First-principles data

Task: estimate the LC-ωPBE result for SiGe [Imm2].
Answer: V/N 20.5 Å³ per atom

Q: What does EAM (force field) give for TaMo8 [I4/mmm]?
A: The V/N is 15.8 Å³ per atom.

Q: What does mBEEF give for thortveitite-type As2Ca2O7 [C2/m]?
A: The V/N is 14.9 Å³ per atom.

When BP (F-43m) is measured, the volume is 11.68 Å³/atom (diffraction).
Task: estimate the GFN1-xTB (tight binding) result for BP [Fm-3m].
Answer: V/N 10.6 Å³ per atom

Task: estimate the PET-OMAD-S (machine-learned potential) result for Mg2O3Sr [Immm].
Answer: V/N 12.2 Å³ per atom

Q: What does PBEsol give for SrAu2SiS3Se [P1]?
A: The V/N is 23.4 Å³ per atom.

Experimentally, PdSe2 (Pbca) has a volume of 21.20 Å³/atom (diffraction).
Q: What does PBEsol give for PdSe2 [Pa-3]?
A: The V/N is 19.4 Å³ per atom.

Task: estimate the HSE12s+SOC result for Al5AsBi2Se3 [Pmm2].
Answer: V/N 28.1 Å³ per atom

Q: What does HSE06 give for CuPt2W [P4/mmm] (under biaxial strain of +1.5% in the (100) plane)?
A: The V/N is 14.7 Å³ per atom.

Task: estimate the r2SCAN result for AlBGa2Sb4 [P-42m].
Answer: V/N 26.1 Å³ per atom

Measurements on TiAu (Pm-3m) find a volume of 17.23 Å³/atom (diffraction).
Task: estimate the EAM (force field) result for B19 TiAu [Pmma].
Answer: V/N 17.9 Å³ per atom

Q: What does r²SCAN+rVV10 give for Ag3Pd3Sn2 [P-6m2]?
A: The V/N is 16.9 Å³ per atom.

Task: estimate the LAK result for HfPd2Pt [I4/mmm].
Answer: V/N 16.8 Å³ per atom

Task: estimate the HSE06 result for HIN2Sr4 [R-3m].
Answer: V/N 23.3 Å³ per atom

Q: What does PBEsol give for As3BeCdSbSn2 [Cm]?
A: The V/N is 26.1 Å³ per atom.

Task: estimate the PET-MAD-S 1.6 (machine-learned potential) result for Cu2RhSc [P4/mmm].
Answer: V/N 14.0 Å³ per atom

Task: estimate the HSE06 result for Fe2PdTi3 [P4/mmm].
Answer: V/N 13.6 Å³ per atom

Task: estimate the r²SCAN+SOC result for MgAg2Al2 [C2/m] (+2.4% biaxial strain in the (001) plane).
Answer: V/N 17.7 Å³ per atom

When unstrained BaSi2 (P6/mmm) is measured, the volume is 26.87 Å³/atom (diffraction).
Task: estimate the PBEsol result for BaSi2 [P6/mmm] (under biaxial strain of -3% in the (11-20) plane).
Answer: V/N 23.4 Å³ per atom

Task: estimate the r2SCAN result for CdS2TeZn2 [P3m1].
Answer: V/N 24.4 Å³ per atom

Q: What does HSE06 give for CdHg2STe3Zn [Amm2]?
A: The V/N is 31.2 Å³ per atom.

Task: estimate the PBEsol result for Ge2MoTi3 [P4/mmm].
Answer: V/N 15.4 Å³ per atom

Task: estimate the SevenNet-l3i5 (machine-learned potential) result for AlIn4N5 [Imm2] (uniaxial strain ε = -1.2% along [010]).
Answer: V/N 14.8 Å³ per atom

Task: estimate the r²SCAN+SOC result for CTa2Zr [Cmmm] (under biaxial strain of -1% in the (001) plane).
Answer: V/N 16.0 Å³ per atom

When PdTi (Pm-3m) is measured, the volume is 16.08 Å³/atom (diffraction).
Q: What does EAM (force field) give for PdTi [P4/nmm]?
A: The V/N is 16.7 Å³ per atom.

Q: What does r2SCAN give for NiTi2V3 [R-3m]?
A: The V/N is 14.1 Å³ per atom.

Task: estimate the PET-MAD-S 1.6 (machine-learned potential) result for AlAs4B3 [R3m] (20 GPa).
Answer: V/N 13.7 Å³ per atom

Q: What does rVV10 give for AsI4P3Te4 [P3m1]?
A: The V/N is 31.2 Å³ per atom.

In the lab, unstrained PtGe (Pnma) shows a volume of 16.14 Å³/atom (diffraction).
Q: What does r2SCAN give for MnP-type PtGe [Pnma] (-1.5% biaxial strain in the (001) plane)?
A: The V/N is 16.2 Å³ per atom.

Task: estimate the r²SCAN+D3(BJ) result for TiSn3SSe7 [P3m1].
Answer: V/N 24.8 Å³ per atom

Q: What does r2SCAN give for TiNi3Zn2 [P4/mmm]?
A: The V/N is 12.1 Å³ per atom.

Task: estimate the WC result for Cl4CsPdRb [Pmmm].
Answer: V/N 34.1 Å³ per atom